First-principles data

Ba2ZnO3 (C2/c), Sc substituting for Ba (site 2 of 2), 1 in 8
functional: r²SCAN+rVV10
substitution energy: 0.58 eV

Ti-Ir-Pd-Cu compound TiIrPdCu (F-43m, #216)
functional: SevenNet-l3i5 (machine-learned potential)
bulk modulus: 180 GPa

hafnium niobium nitride (HfNb4N5) (I4/m, #87), N-site O (next to 2 Hf and 4 Nb), 1 in 20
functional: r²SCAN+SOC
density of states within about 0.4 eV of the Fermi level: 0.312 states/eV per atom

cesium aluminum telluride (CsAlTe2) (I4/mcm, #140)
functional: HSE06 hybrid DFT
calculated widest gap near the Fermi level: 2.759 eV
calculated gap between filled and empty levels: 2.759 eV

zirconium titanium iron hydride (ZrTi3Fe4H4) (Fmm2, #42)
functional: SOGGA11
density of states within about 0.4 eV of the Fermi level: 0.731 states/eV per atom
energy of mixing from TiFeH and ZrFeH in the Pmma structure: 15.74 meV/atom

Si8C7Ge (Pmm2, #25)
functional: AM05
density of states within about 0.4 eV of the Fermi level: 0.068 states/eV per atom

wurtz-stannite CdAg2SiS4, S-site Se (site 1 of 3), 1 in 16
functional: TPSSh
calculated widest gap near the Fermi level: 1.866 eV
calculated gap between filled and empty levels: 1.866 eV
experiment: undoped CdAg2SiS4 (Pmn21): band gap = 2.56 eV (powder, diffuse reflectance)

Nb3Mo3PtAl (R3)
functional: r2SCAN meta-GGA
density of states within about 0.4 eV of the Fermi level: 1.020 states/eV per atom